Simulation summary

Chevrel-phase Mo6S8Sr / r2SCAN meta-GGA / frequency-pressure slope of the highest phonon mode: 4.4 cm-1/GPa / −d ln ω_max/d ln V: 0.60 / modulus of volume elasticity: 60 GPa
O5Ti4 [I4/m] / r²SCAN+U (remark: In frozen waves, with the same functional and other k-points, the mode nearest to the one at 177 cm⁻¹ lies at 189, so that frequency is doubtful; In frozen waves, with the same functional and other k-points, the mode nearest to the one at 539 cm⁻¹ lies at 515, so that frequency is doubtful) / frequency-pressure slope of the highest phonon mode: 6.5 cm-1/GPa / −d ln ω_max/d ln V: 2.16 / minimum mode Grüneisen parameter for frequencies at or above 50 cm-1: -1.02 / modulus of volume elasticity: 179 GPa
copper(II) molybdate-III / r2SCAN meta-GGA / frequency-pressure slope of the highest phonon mode: 1.4 cm-1/GPa / −d ln ω_max/d ln V: 0.12 / modulus of volume elasticity: 76 GPa [lab value: bulk modulus 62 GPa (γ, second-order Birch-Murnaghan fit, B' fixed at 4, high-pressure powder XRD)]
Chevrel-phase lanthanum molybdenum sulfide / r2SCAN meta-GGA / frequency-pressure slope of the highest phonon mode: 4.4 cm-1/GPa / −d ln ω_max/d ln V: 0.85 / minimum mode Grüneisen parameter for frequencies at or above 50 cm-1: 0.32 / modulus of volume elasticity: 84 GPa
strontium hexahydroxozincate (Sr2Zn(OH)6) [P2_1/c] / r2SCAN meta-GGA / frequency-pressure slope of the highest phonon mode: -8.0 cm-1/GPa / −d ln ω_max/d ln V: -0.13 / minimum mode Grüneisen parameter for frequencies at or above 50 cm-1: -0.23 / modulus of volume elasticity: 60 GPa
SmScSi [I4/mmm] / r2SCAN meta-GGA / frequency-pressure slope of the highest phonon mode: 5.9 cm-1/GPa / −d ln ω_max/d ln V: 1.64 / minimum mode Grüneisen parameter for frequencies at or above 50 cm-1: 0.7 / modulus of volume elasticity: 74 GPa
LuRe2 [P63/mmc] / r2SCAN meta-GGA / frequency-pressure slope of the highest phonon mode: 2.6 cm-1/GPa / −d ln ω_max/d ln V: 2.57 / minimum mode Grüneisen parameter for frequencies at or above 50 cm-1: 0.1 / modulus of volume elasticity: 228 GPa
MgO10V4 [Amm2] / r²SCAN+U / frequency-pressure slope of the highest phonon mode: 0.2 cm-1/GPa / −d ln ω_max/d ln V: 0.01 / minimum mode Grüneisen parameter for frequencies at or above 50 cm-1: -1.1 / modulus of volume elasticity: 70 GPa
γ′-tetrairon nitride [Pm-3m] / r2SCAN meta-GGA / frequency-pressure slope of the highest phonon mode: 5.8 cm-1/GPa / −d ln ω_max/d ln V: 1.61 / minimum mode Grüneisen parameter for frequencies at or above 50 cm-1: 1.27 / modulus of volume elasticity: 197 GPa [lab value: bulk modulus 155 GPa (high-pressure X-ray diffraction at room temperature)]
monoclinic silver(I,III) oxide / r2SCAN meta-GGA / frequency-pressure slope of the highest phonon mode: 1.0 cm-1/GPa / −d ln ω_max/d ln V: 0.14 / minimum mode Grüneisen parameter for frequencies at or above 50 cm-1: -0.4 / modulus of volume elasticity: 73 GPa
L10 TiGa [P4/mmm] / r2SCAN meta-GGA / frequency-pressure slope of the highest phonon mode: 4.0 cm-1/GPa / −d ln ω_max/d ln V: 1.86 / minimum mode Grüneisen parameter for frequencies at or above 50 cm-1: 1.75 / modulus of volume elasticity: 126 GPa
BaCa2O12Y6 [P-6] / r2SCAN meta-GGA / frequency-pressure slope of the highest phonon mode: 5.9 cm-1/GPa / −d ln ω_max/d ln V: 1.19 / minimum mode Grüneisen parameter for frequencies at or above 50 cm-1: -0.4 / modulus of volume elasticity: 125 GPa
hafnium monosulfide (HfS) [I4_1md] / r2SCAN meta-GGA / frequency-pressure slope of the highest phonon mode: 3.1 cm-1/GPa / −d ln ω_max/d ln V: 1.37 / minimum mode Grüneisen parameter for frequencies at or above 50 cm-1: 1.37 / modulus of volume elasticity: 161 GPa
B6O18ScSr6Y [R-3] / r2SCAN meta-GGA / frequency-pressure slope of the highest phonon mode: 7.1 cm-1/GPa / −d ln ω_max/d ln V: 0.42 / minimum mode Grüneisen parameter for frequencies at or above 50 cm-1: -0.4 / modulus of volume elasticity: 77 GPa
NiCrO4 [Cmcm] / r²SCAN+U / frequency-pressure slope of the highest phonon mode: 2.0 cm-1/GPa / −d ln ω_max/d ln V: 0.16 / minimum mode Grüneisen parameter for frequencies at or above 50 cm-1: 0.01 / modulus of volume elasticity: 79 GPa
Cu2O4ScY [P-3m1] / r2SCAN meta-GGA / frequency-pressure slope of the highest phonon mode: 6.3 cm-1/GPa / −d ln ω_max/d ln V: 1.12 / minimum mode Grüneisen parameter for frequencies at or above 50 cm-1: -0.5 / modulus of volume elasticity: 131 GPa